Calculated properties

Compound  Symmetry  Case  measured  Theory  Remark  Result
CrFeNi2  Pmmm, orthorhombic  -  -  PBE  -  mean density of states in a window of roughly ±0.4 eV centred on EF 1.058 states/eV per atom; maximum site-projected spin moment 2.531 μ_B
LiInOTe  Pmm2, orthorhombic  -  -  r²SCAN  -  mean density of states in a window of roughly ±0.2 eV centred on EF 0.198 states/eV per atom; avg. Fermi velocity vF 4.571 10⁵ m/s
MgGeO2  Cm, monoclinic  -  -  LDA  -  reciprocal of the direction-averaged inverse hole effective mass 1.812 m₀
β-Ga  -  -  density = 6.22 g/cm³ (beta, metastable form, at its melting point), a = 2.766, b = 8.053, c = 3.332 Å (248.15 K, on the paper's own axes)  PBE  -  density ρ 6.038 g/cm3; average nearest-neighbor distance 2.755 Å; a-axis length 2.775 Å; unit cell dimension b 8.102 Å; c 3.419 Å; angle between the a and c axes of the conventional cell 93.88 degrees
Sn3GePb3  Cm  -  -  r²SCAN  -  average distance from the Pb site to its 4 nearest neighbors 2.911 Å
SrCaCu2Se4  P4/mmm, tetragonal  -  -  LAK  -  mean density of states in a window of roughly ±0.2 eV centred on EF 0.273 states/eV per atom
YAlN2  P4/mmm, tetragonal  -  -  PBE  -  CBM effective mass 0.07 m₀
Se  P3121, trigonal  -  volume = 27.26 Å³/atom (diffraction)  PBEsol+D3(BJ)  -  volume per atom 22.4 Å3/atom
Li2TaNbO6  R3, rhombohedral  (0001)-plane biaxial strain: +2.4%  -  r²SCAN  -  volume per atom 10.9 Å3/atom
Mn2Ni2Au2Ge7  C2/m  -  -  PBE  -  net magnetic moment μ 0.35 μB/atom
Sn2GeS3  P-3m1, trigonal  -  -  PBEsol  -  enthalpy of formation -0.40 eV atom⁻¹
Na6PBi  P-6m2, hexagonal  -  -  RPBE  -  calculated energy gap 0.00 eV
SrMnO3  P63/mmc, hexagonal  (0001)-layered antiferromagnetic order  SrMnO3 (Pm-3m): ordered moment = 2.6 μB (for Mn, 77 K, neutron diffraction)  PBE+U  -  maximum site-projected spin moment 2.869 μ_B
orthorhombic PbCl2  -  -  volume = 25.91 Å³/atom (diffraction)  PET-OMat-S (machine-learned potential)  -  volume per atom 28.2 Å3/atom
SnO  -  sheet  -  r²SCAN  -  calculated energy gap 3.38 eV
TiRuPtSi2  I-4m2, tetragonal  -  -  PET-OMat-S (machine-learned potential)  without LO-TO splitting  highest optical phonon frequency at Γ 566 cm^-1
Ta3Hf2ZrSb2  Pm, monoclinic  -  -  PBE  -  volume per atom 20.1 Å3/atom
LiNbO3  C2/m, monoclinic  -  -  PBEsol  doubtful  CBM effective mass 1.46 m₀
ordered CdS0.75Se0.25  P3m1, trigonal  -  -  PBEsol  -  density ρ 5.058 g/cm3; average nearest-neighbor distance 2.540 Å; a-axis length 4.173 Å; c 13.60 Å; average distance from the Cd site to its 4 nearest neighbors 2.555 Å
RuNiSi4  R-3m, rhombohedral  -  -  MACE-MPA-0 (machine-learned potential)  -  volume per atom 14.4 Å3/atom
In3AsSb2  I-4m2  +2.25% biaxial strain in the (001) plane  -  LDA  -  calculated energy gap 0.00 eV
Tb2Mn11Fe6  R-3m, rhombohedral  -  -  PBE  -  enthalpy of formation 0.05 eV atom⁻¹
WTiO4  I-4m2  +1.5% biaxial strain in the (001) plane  -  r²SCAN  -  volume per atom 11.3 Å3/atom
Sc2Ge2Te5  P-3m1, trigonal  -  -  rev-vdW-DF2  -  calculated energy gap 0.63 eV